r²SCAN+U predicts that monoclinic VNbSr2O6 (space group C2/m) has a ΔE to next VB (same spin) of 0.00 eV.

Experimentally, Ti3O7H2 (C2/m) has a volume of 11.31 Å³/atom (300 K, diffraction). r²SCAN+rVV10 predicts that monoclinic Ti3O7H2 (space group C2/m) has a volume of 11.4 Å^3/atom.

r2SCAN meta-GGA gives triclinic NiZn4Se5 (space group P1) a K/G of 2.52, a compressional wave velocity of 4.29 km/s, a transverse elastic wave velocity vt of 2.19 km/s, a Debye sound velocity vD of 2.45 km/s, a Debye temperature TD of 259 K and a κL,min of 0.61 W/m-K.

r²SCAN+U gives Li2VP2O7 (space group P-1) an electron effective mass me* at 11° to [1−10] of 0.53 mₑ, an electron effective mass me* at 13° to [110] of 0.57 mₑ and an electron effective mass along a direction 12° from the reciprocal axis c* of 0.61 mₑ.

r2SCAN meta-GGA gives strontium bromapatite (Sr5P3O12Br) an energy above the hull (EAH) of 0.0 meV atom⁻¹, a cohesive energy of 5.72 eV atom⁻¹ and a crystal density of 4.28 g cm⁻³.

r²SCAN shifted to the HSE06 gap predicts that monoclinic TaAg3F8 (space group C2/c) has a n∞ of 1.68, an optical dielectric constant of 2.83, a RI at 589 nm of 1.70, a long-wavelength birefringence of 0.017, a birefringence (λ = 589 nm) of 0.018 and an Abbe number (νd) of 48.

r²SCAN+rVV10 predicts that triclinic Cd2LaCsCl8 (space group P-1) has a number of 5p electrons per cesium atom in filled states of 6.0, a centroid of the occupied Cs 5p PDOS (E_VBM = 0) of -6.06 eV, a number of 5d electrons per lanthanum atom in filled states of 1.5, a number of 4f electrons per lanthanum atom in filled states of 0.2, a centroid of the occupied La 4f PDOS (E_VBM = 0) of -1.01 eV and a number of 4d electrons per cadmium atom in filled states of 10.

r2SCAN meta-GGA predicts that ZrCo2Ni (space group Cmcm) has a volume of 13.3 Å^3/atom.